DFT results

At the HSE06+D3 level, C36H30S6 [P-1] shows a calculated energy gap of 1.80 eV. According to DFT-r2SCAN, TlCuSe [P63/mmc] (on the lattice of KCuSe) has a median optical transition energy E_med of 3.209 eV. According to DFT-r2SCAN, Cu1 Nb4 Te8 [F-43m] has a density of 6.985 g cm⁻³, a mean nearest-neighbour distance of 2.666 Å, an a of 11.15 Å and an average Nb-site bond length (6 nearest neighbors) of 2.849 Å. According to PET-OMAD-S (machine-learned potential), Al3 Re1 Si2 Zr3 [P-62m] (+2% uniaxial strain parallel to [0001]) has a strain energy of 3.328 meV atom⁻¹ and a uniaxial stress (tension positive) of 3.125 GPa. At the DFT-PBEsol level, PdIn [Pm-3m] (+3% biaxial strain in the (111) plane) shows a density of states within about 0.2 eV of the Fermi energy of 0.371 states/eV per atom and an average in-plane stress (tensile positive) of 6.088 GPa. According to DFT-HSE06, Ag1 F6 V1 [R-3] has a calculated min. direct gap of 2.165 eV. At the HISS level, FePdS2 [P-6m2] shows a net spin moment of 0.78 Bohr magnetons per atom. According to RPA@r2SCAN, Al1 Cu1 [Cmcm] has a formation energy from the elements of -0.16 eV per atom. In experiments on Al1 Cu1 (η2, C2/m), the formation enthalpy is -39.9 kJ/mol, or -0.207 eV/atom. At the DFT-r2SCAN level, Al6 Cu1 Ru2 [C2/c] (-1.5% uniaxial strain parallel to [010]) shows a calculated energy gap of 0.00 eV. At the rev-vdW-DF2 level, Sb3 Sc1 Se6 [R-3m] (R3m ordering, 0% unlike pairs) shows a ΔE relative to the R3m ordered structure (17% unlike pairs) of 2.024 meV atom⁻¹. According to DFT-r2SCAN, Ca2CdPt4Ge3 [P-4m2] has a formation energy from the elements of -0.78 eV per atom. According to DFT (LDA), Mn1 Ni4 Pd2 Pt1 [P4/mmm] has an element-resolved orbital moment for the most magnetic element of 0.017 μB, a ν_VRH of 0.319, a longitudinal acoustic velocity (polycrystalline average) of 5.301 km s⁻¹, a speed of sound (shear waves, polycrystal) of 2.732 km s⁻¹ and a Debye temperature Θ_D from the average sound velocity of 398.1 K. According to MACE-MPA-0 (machine-learned potential), Sc2NiGa [P4/mmm] (remark: without LO-TO splitting) has a highest phonon wavenumber at q = 0 (without LO–TO splitting) of 209 cm⁻¹. At the HSE06+D3(BJ) level, C3H12AlN [R3m] shows a conduction-band effective mass of 1.68 m_e. At the DFT-r2SCAN level, C4 Hf1 Si3 [Amm2] (Imm2 ordering, 42% unlike pairs) shows a median optical transition energy E_med of 5.955 eV and an energy difference ΔE with respect to the Amm2 ordered configuration of -0.001 meV atom⁻¹. At the PBE0 level, N1 O2 Sc1 Si1 [Imma] shows a calculated min. direct gap of 3.611 eV. According to HSE12s, Mn5 Ni3 Pd1 Pt1 [Amm2] has a calculated energy gap of 0.00 eV. At the DFT-HSE06 level, AuCu2GaTe4 [Pmm2] (remark: doubtful: it includes the strain energy of another functional's geometry) shows an energy difference ΔE with respect to the I-42m ordered configuration of 0.948 meV atom⁻¹. At the WC level, beta-HgS [F-43m] (-2.4% uniaxial strain along [111]) shows a V/N of 25.5 Å³/atom. In the lab, unstrained HgS (F-43m) shows a volume of 25.05 Å³/atom (diffraction). According to r2SCAN-L, C1 La2 Mg2 Sb2 [I4/mmm] has a density of states within about 0.2 eV of the Fermi energy of 0.148 states/eV per atom. According to DFT-PBEsol, Ge3 Y1 [Cmcm] (P = 2 GPa) has a bulk modulus of 92 GPa. According to r2SCAN0, Br1 Cd1 Cl2 Rb1 [P4/mmm] (+2% uniaxial strain parallel to [001]) has a V/N of 30.1 Å³/atom. At the r2SCAN+D3(BJ) level, Bi3 O2 Se3 [I4/mmm] shows an a of 4.016 Å, a unit-cell parameter c of 44.76 Å, a density of 8.241 g cm⁻³ and a mean nearest-neighbour distance of 2.493 Å. According to DFT (LDA), Cu2 S2 Se2 Si1 Zn1 [Fmm2] (P = 4 GPa) has a conduction-band effective mass of 0.16 m_e. At the DFT-r2SCAN level, MoRu2Ni [P4/mmm] (+0.8% uniaxial strain along [100]) shows a calculated energy gap of 0.00 eV. At the DFT-r2SCAN level, F6 Hg2 Sn1 [P-62m] shows a density of 7.270 g cm⁻³, a mean nearest-neighbour distance of 2.134 Å, an a of 5.173 Å, a unit-cell parameter c of 6.248 Å and an average Hg-site bond length (6 nearest neighbors) of 2.592 Å. According to PBEsol+SOC, Rh1 Sn5 U1 [P4/mmm] has a density of states within about 0.2 eV of the Fermi energy of 1.159 states/eV per atom, a largest single-site spin moment (m_max) of 1.702 μB and a maximum absolute local orbital moment of 2.153 μB. According to PBEsol+DMFT, Cu1 Ni1 Rh4 [P3m1] (-2.4% uniaxial strain parallel to [0001]) has a highest long-lived on-site d-electron moment in the paramagnetic (PM) phase of 0.307 μB, an instantaneous d-shell moment (maximum over sites) of 1.310 μB and an effective mass enhancement of 1.422. According to v2-sregTM, Al4 Co2 Ir3 [Pmmm] (uud state) has a net spin moment of 0.15 Bohr magnetons per atom. According to MACE-MPA-0+D3(BJ) (machine-learned potential), HfTiNi2Si2 [R3m] (-1.5% biaxial strain in the (0001) plane, other dimensions held) has a strain energy of 8.563 meV atom⁻¹ and an average in-plane stress (tensile positive) of -6.462 GPa. At the DFT-HSE06 level, Al3 As3 Ga1 Sb1 [P3m1] shows a V/N of 24.4 Å³/atom. According to rVV10, C4H8N12Se6 [P21/c] has a formation energy from the elements of 0.26 eV per atom.